Calculated properties

| Formula | Symmetry | Functional | Remark | Result | expt. |
|---|---|---|---|---|---|
| Co2Fe7Lu3(01-18) surface | No. 166 | r²SCAN | - | surface energy 2.00 J/m^2 | - |
| AlSb | - | r2SCAN+rVV10, at 300 K with vibrations | - | mean atomic volume at T = 300 K (r²SCAN, lattice vibrations included) 29.36 Å³ per atom | volume = 28.86 Å³/atom (diffraction) |
| zincblende CaTe | - | r²SCAN | - | B0 27 GPa | CaTe (rock-salt, Fm-3m): bulk modulus = 42 GPa |
| SiTe4Zn2 | No. 82 | HSEsol | - | ion-clamped dielectric constant 8.50; lowest optical phonon frequency at Γ 60 1/cm; maximum phonon frequency ω_max at Γ (with NAC) 394 1/cm | - |
| Al3Ge3Y(10-10) surface | No. 186 | r²SCAN | perhaps lowered by a distortion | surface energy 0.82 J/m^2 | - |
| BaCaGa4O8 | P-31m | r²SCAN | - | mean atomic volume 13.7 Å³ per atom | BaCaGa4O8 (Imm2): volume = 14.01 Å³/atom (293 K, diffraction) |
| AlGe2Sb | No. 122 | r2SCAN+rVV10 | - | frequency increase Δω of the highest Raman mode on a linear contraction of 1% 13.8 1/cm | - |
| pyrite-type Se2Zn | - | Boltzmann equation in r2SCAN | - | coherence fraction κC/(κP + κC) at 300 K from r2SCAN BTE calculations 21.44 %; r2SCAN Boltzmann-transport lattice thermal conductivity anisotropy (highest/lowest direction) at 300 K 1.00; lattice thermal conductivity along the least conductive direction at 300 K (r2SCAN) 1.43 W/m·K; mean relative spectral width of the phonon modes at 300 K from Boltzmann transport theory at the r²SCAN level 5.67 %; average κL at 300 K (BTE, r2SCAN) 1.43 W/m·K | - |
| O4TaZr(10-1) surface | No. 14 | r²SCAN | - | surface energy 1.02 J/m^2 | - |
| Mo3Nb4Ti(12-38) surface | No. 166 | PBEsol | - | surface energy 2.88 J/m^2 | - |
| Rb2Mn3Br8 | R-3m | r2SCAN+U+rVV10 | - | mean atomic volume 32.8 Å³ per atom | - |
| B3Ni7 | No. 186 | r²SCAN | - | heat of formation -0.26 eV per atom | - |
| orthorhombic AlHoO3(121) surface | - | r²SCAN | - | surface energy 1.72 J/m^2 | - |
| Ba4Bi3Sn9 | No. 160 | r2SCAN+rVV10, from the optical spectrum | - | Drude plasma energy ħω_p 3.04 eV | - |
| Ag2In2S3Se | No. 5 | G₀W₀@r2SCAN, with spin-orbit coupling where it matters, averaged at 300 K, over all directions | - | average electron effective mass (G0W0) 0.15 m_0 | - |
| half-Heusler AlLiSi(331) surface | - | r²SCAN | may be polar | surface energy 0.96 J/m^2 | - |